Crystal	Symmetry	Case	Method	Remark	Result	measured
TaCuRb2Te4	Fddd	temperature: 600, bands: hse06, carriers: electrons, doping: 19	r2SCAN's bands fitted to HSE06's (with spin-orbit coupling)	-	HSE06+SOC band gap of the bands used 1.96 eV	-
AlHg2CuS4	I-42m	-	r2SCAN+rVV10	-	calculated band-gap energy 0.58 eV	-
Rh2Mg3La4	P2/m	-	r2SCAN	-	total magnetic moment per atom 0.00 μB per atom	-
Al3V2	P4/m	spin-orbit: if heavy	r2SCAN	-	logarithmic average phonon frequency ω_log in r2SCAN, including any spin-orbit correction 24.0 meV; defect-free London length λ_L calculated with r2SCAN, including the spin-orbit correction if any 67 nm; clean-limit coherence length (r2SCAN, with any SOC correction) 289 nm; relative spread of the superconducting gap over the Fermi surface (r2SCAN, with any SOC correction) 44 %; λ × mean-squared phonon energy from r2SCAN (SOC correction included, if any) 347 meV²	-
AgInS2	Pna21	-	an optimally tuned hybrid with spin-orbit coupling	-	calculated band-gap energy 1.91 eV	band gap = 2.01 eV (10 K, photoluminescence)
Fe4NbMg	F-43m	-	r2SCAN, for the best-conducting or the mean polarisation	above a zero of ε1 at 0.37 eV that is too damped to count	lowest plasmon energy ħω_p (highest-conductivity or averaged polarization) 16.72 eV	-
MgHg4Te5	I-4m2	temperature: 300	Boltzmann equation in PET-MAD, on a structure that the potential relaxed and DFT didn't	without scattering by electrons	κ_L along b at 300 K (BTE, MLIP) 1.09 W/mK; c-axis lattice thermal conductivity at 300 K from the Boltzmann transport equation with a machine-learned potential 1.02 W/mK	-
ZnSr2S3	Pnma	-	r2SCAN	-	ε(0) 11.9	-